DFT results

Task: estimate the DFT (PBEsol) result for ErGa [Cmcm].
Answer: V/N 23.6 Å³/atom

Q: What does r2SCAN meta-GGA give for V₂Pb₃SrO₈ [Amm2, no. 38]?
A: The V/N is 13.4 Å³/atom.

Task: estimate the DFT (PBEsol) result for Hf6VSb2 [P-62m].
Answer: V/N 20.5 Å³/atom

Task: estimate the r2SCAN meta-GGA result for AgCdY₁₀ [I4/mmm, no. 139].
Answer: V/N 30.7 Å³/atom

Task: estimate the DFT (PBEsol) result for MgCr5Te3Se5 [Cm].
Answer: V/N 21.4 Å³/atom

Task: estimate the r2SCAN+rVV10 result for L12 Co₃Cr.
Answer: V/N 10.7 Å³/atom

Q: What does r2SCAN meta-GGA give for La2Co2PbGe3Si2 [C2]?
A: The V/N is 19.2 Å³/atom.

Task: estimate the MS0 result for MoNbO₅ [P4/nmm, no. 129].
Answer: V/N 14.2 Å³/atom

Task: estimate the rev-vdW-DF2 result for Bi₃Ba₂SbO₈ [Cm, no. 8].
Answer: V/N 20.0 Å³/atom

Q: What does HSE06 hybrid DFT give for PtLaSi₂ [Cmcm, no. 63]?
A: The V/N is 19.5 Å³/atom.

Task: estimate the DFT (PBEsol) result for Sr₄PSbCl₂ [P2/m, no. 10].
Answer: V/N 31.3 Å³/atom

Q: What does r2SCAN meta-GGA give for ordered Al₀.₂₅In₀.₇₅N [Amm2, no. 38]?
A: The V/N is 14.8 Å³/atom.

Q: What does MACE-MPA-0 (machine-learned potential) give for Au₄Co₃Sc₂ [Fmmm, no. 69]?
A: The V/N is 16.0 Å³/atom.

Q: What does WC give for InSc₂YN₄ [P2/m, no. 10]?
A: The V/N is 12.4 Å³/atom.

Task: estimate the DFT (PBEsol) result for GaMg [P1̄, no. 2].
Answer: V/N 18.9 Å³/atom
In the lab, GaMg (I41/a) shows a volume of 19.16 Å³/atom (diffraction).

Q: What does DFT (PBEsol) give for GaInAlScO₆ [R3, no. 146]?
A: The V/N is 10.6 Å³/atom.

Task: estimate the r2SCAN meta-GGA result for La₆SbBi₅ [C2/m, no. 12].
Answer: V/N 36.7 Å³/atom

Q: What does MACE-MPA-0 (machine-learned potential) give for BiGdSO₂ [Cm, no. 8]?
A: The V/N is 20.9 Å³/atom.

Task: estimate the DFT-LDA result for Sn₂S₃ (ditin trisulfide) [R3̄, no. 148].
Answer: V/N 23.8 Å³/atom
Experimentally, Sn2S3 (Pnma) has a volume of 23.28 Å³/atom (diffraction).

Task: estimate the DFT (PBEsol) result for NiSrGe₂ [Cmcm, no. 63].
Answer: V/N 19.3 Å³/atom

Task: estimate the N12 result for In₃Al₅Hg₂Sb₈Te₂ [Pm, no. 6].
Answer: V/N 31.6 Å³/atom

Q: What does PET-OMat-S (machine-learned potential) give for MnCu₄Se₄ [I4̄2m, no. 121]?
A: The V/N is 19.8 Å³/atom.

Q: What does DFT (PBEsol) give for Al₂GaAg₃ [Pmmn, no. 59]?
A: The V/N is 16.2 Å³/atom.

Q: What does SevenNet-l3i5 (machine-learned potential) give for ZnTiO₃ (zinc metatitanate) [P1̄, no. 2]?
A: The V/N is 14.7 Å³/atom.